Calculated properties

[r2SCAN+rVV10] YScIn in P63/mmc: G = 40 GPa, elastic modulus (E) = 99 GPa
[r²SCAN] trigonal platinum dibismuthide in P31m: B0 = 43 GPa
[the study of doping limits (r2SCAN+rVV10, against HSE06's band edges)] ZnInAsTe in R3m: n-type doping limit below the conduction band minimum = -0.10 eV, p-type doping limit relative to the valence band maximum = 0.06 eV, minimum of the electron and hole doping limits = -0.10 eV
[G₀W₀@r2SCAN (with r2SCAN's spin-orbit coupling added)] AgCd2InS4 in Cm: calculated minimum direct band gap (G0W0+SOC) = 1.30 eV, calculated difference between the direct and fundamental band gaps (G0W0+SOC) = 0.00 eV
[r²SCAN] Nb4N5(001) surface in I4/m: work function φ = 3.18 eV
[r2SCAN+U+rVV10] Mn7As10O18Cl8 in P-1 (remark: the magnetic order is undecided): net magnetic moment μ = 0.12 Bohr magnetons per atom
[r2SCAN, quasi-harmonic to first order] orthorhombic Y3Ge5: αV/3 at 300 K (r2SCAN) = 14.3 10⁻⁶/K, r2SCAN average linear TEC in the range 300–1000 K = 14.8 10⁻⁶/K, mode-averaged Grüneisen parameter at 300 K calculated with the r²SCAN functional = 1.78, (∂P/∂T)_V at 300 K (r2SCAN) = 3.30 MPa/K
[r²SCAN] MnPd2(210) surface in Pnma, slab: large: sulfur adsorption energy calculated with the r²SCAN functional = -1.51 eV
[the study of adsorption in HSE06+D4 (starting from r2SCAN's structures)] La3MgN in Pm-3m, (100) surface (remark: on one of two sides that nearly tie): adsorption energy ΔE_H calculated with HSE06+D4 = -0.98 eV
[r²SCAN] SrMgO2 in P3121, elements: metals: lowest formation energy of an AB + BA antisite defect pair = 2.41 eV
[r2SCAN+rVV10] Tl4SiS4 in Cc: net magnetic moment μ = 0.00 Bohr magnetons per atom
[r²SCAN] TlMo3Se3 in P63/m: formation energy = -0.59 eV atom⁻¹
[HSE] LaY3Sc4O12 in Pm: formation energy = -3.69 eV atom⁻¹
[HSE06, as a correction to r2SCAN] Li2CaSiO4 in I-42m, (001) surface: HSE06 electron affinity = -1.27 eV, ionisation energy (IE) of the most stable crystal face calculated with HSE06 = 5.95 eV
[r2SCAN+rVV10] Sc2OsRh in Fm-3m: formation energy = -0.73 eV atom⁻¹
[r2SCAN+U] Zn4Cr3P8O28Se in P1: B0 = 62 GPa
[HSE06+D3] Ga2SbP in I-42d: atomic volume = 23.3 A^3/atom
[HSE06+D3] AgCd2GaS4 in Pmn21: calculated smallest valence-to-conduction band separation at the same k-point = 2.32 eV, bandgap calculated with spin–orbit coupling (SOC) = 2.31 eV, theoretical density = 4.85 g/cm3, E_compound − E_competing phases = 0 meV per atom; vs lab value: band gap = 2.28 eV (single crystal, 297 K, optical absorption edge), optical gap = 2.15 eV (orthorhombic, 300 K), density = 4.726 g/cm³ (orthorhombic, X-ray density)
[r2SCAN+rVV10] Cd2PCl2 in P21/c: atomic volume = 23.8 A^3/atom; vs lab value: volume = 23.90 Å³/atom (diffraction)
[r2SCAN+rVV10] chalcopyrite silver aluminum diselenide: electron band mass = 0.17 m_0
[rev-vdW-DF2] As3Se2 in R-3m: theoretical density = 5.71 g/cm3, E_compound − E_competing phases = 49 meV per atom, total density of states (TDOS) at EF = 0.48 per eV per atom
[r²SCAN] chalcopyrite AgGaSe2 in I-42d, neutral Ag vacancy, Ag-rich: E_form = 0.66 eV
[r²SCAN] Y9Ga5S21 in P63: net magnetic moment μ = 0.00 Bohr magnetons per atom
[r²SCAN] Ca5Ac2 in I4/mmm: atomic volume = 44.1 A^3/atom
[HSE06 with spin-orbit coupling where it matters, over all directions] PrZrO2N in P21/c (remark: without spin-orbit coupling): electron band mass = 0.73 m_0
[HSE] CaAg2Te2 in P-3m1: calculated smallest valence-to-conduction band separation at the same k-point = 1.83 eV
[r²SCAN] Pt11InGe24 in P2/m: G = 51 GPa, elastic modulus (E) = 133 GPa
[r2SCAN+D4] ZrSeS(10-13) surface in P3m1: surface energy γ = 0.45 J m⁻²
[r²SCAN] Mg3Cu3Ga8 in Immm: B0 = 78 GPa
[r²SCAN] Nb7Co6(0001) surface in R-3m: surface energy γ = 2.50 J m⁻²
[r²SCAN] Ca2PdIn3 in Cm: formation energy = -0.65 eV atom⁻¹
[r²SCAN] NbZn15Sn16As24N8 in P1: atomic volume = 21.9 A^3/atom